Simulation summary

- InAlPSb (space group Pmm2, no. 25), fixed InGaPSb cell: DFT-LDA incompressibility 64 GPa
- InGaSTe (space group Pmn2_1, no. 31): RPBE me* 0.25 m_e
- RbP2BiSe6 (space group P21), on the lattice of KP2BiSe6: HSE06@PBE calculated band-gap energy 2.59 eV
- BaCaNb2O6 (space group P4/mmm, no. 123), fixed SrCaNb2O6 cell: DFT-LDA (remark: doubtful) average DOS within approximately ±0.2 eV of the Fermi level 0.237 states/eV per atom
- Ti4AlN3 (space group P63/mmc), +3% uniaxial strain along [0001]: GGA-PBEsol V/N 11.3 Å³ per atom [lab value: unstrained Ti4AlN3 (P63/mmc): volume 11.33 Å³/atom (diffraction)]
- BaCaRu2O6 (space group P4/mmm, no. 123): SevenNet-l3i5 (machine-learned potential) ΔHf -1.68 eV atom⁻¹
- PbSnO3 (space group Amm2): HSE06@PBE calculated direct band gap 3.511 eV [lab value: PbSnO3 (Fd-3m): band gap 2.8 eV (powder, UV-vis diffuse reflectance)]
- SnGe3 (space group R3m, no. 160), [11-20] axis strained uniaxially by -1.5%: MACE-MPA-0 (machine-learned potential) strain-induced change in total energy 1.368 meV per atom, σ_uniaxial (tensile > 0) -1.123 GPa
- Cs4SeS4 (space group P-43m, no. 215): PBEsol+D3(BJ) G_VRH 8.42 GPa, VRH Young's modulus 22.19 GPa, second-order elastic constant C11 37.15 GPa, second-order elastic constant C12 11.85 GPa, second-order elastic constant C44 6.38 GPa
- Ba3SrTe4 (space group Pm-3m, no. 221), [110] axis strained uniaxially by +1%: MACE-MPA-0 (machine-learned potential) strain-induced change in total energy 0.533 meV per atom, σ_uniaxial (tensile > 0) 0.399 GPa
- zinc-blende ZnS, [001] axis strained uniaxially by -0.8%: PBE0@PBE calculated band-gap energy 3.89 eV [lab value: unstrained ZnS (sphalerite, F-43m): band gap 3.6 eV]
- TlPO3 (space group P-421c), -0.5% uniaxial strain along [001]: GGA-PBEsol V/N 15.9 Å³ per atom